Q: What does HSE06 give for Cu3K3P2 (R-3m)?
A: The Eg^HSE06 is 2.09 eV.

Q: What does HSE06 give for CrBiS3 (R3c)?
A: The Eg^HSE06 is 0.82 eV.

Q: What does HSE06 give for Cu2BaGe2O7 (Pnma)?
A: The Eg^HSE06 is 4.11 eV.

Q: What does HSE06 give for SbSI (C2/m)?
A: The Eg^HSE06 is 1.96 eV.
Measurements on SbSI (phase not stated) find a band gap of 2.0 eV (approximate value).

Q: What does HSE06 give for BaTeO3 (P-1)?
A: The Eg^HSE06 is 3.79 eV.
Experiment gives BaTeO3 (P21/m) a band gap of 3.7 eV (powder, diffuse reflectance).

Q: What does HSE06 give for PbCa2BaH2 (P-3m1)?
A: The Eg^HSE06 is 0.81 eV.

Task: estimate the HSE06 result for PbGeO3 (Pm-3m).
Answer: Eg^HSE06 0.79 eV
When PbGeO3 (phase not stated) is measured, the optical gap is 3.94 eV (powder, nanostructure, flower-like microstructures of nanorods 100-300 nm wide, optical absorption edge).

Q: What does HSE06 give for Bi3AgCs (I4mm)?
A: The Eg^HSE06 is 0.00 eV.

Q: What does HSE06 give for defect chalcopyrite Ga2CdTe4?
A: The Eg^HSE06 is 2.01 eV.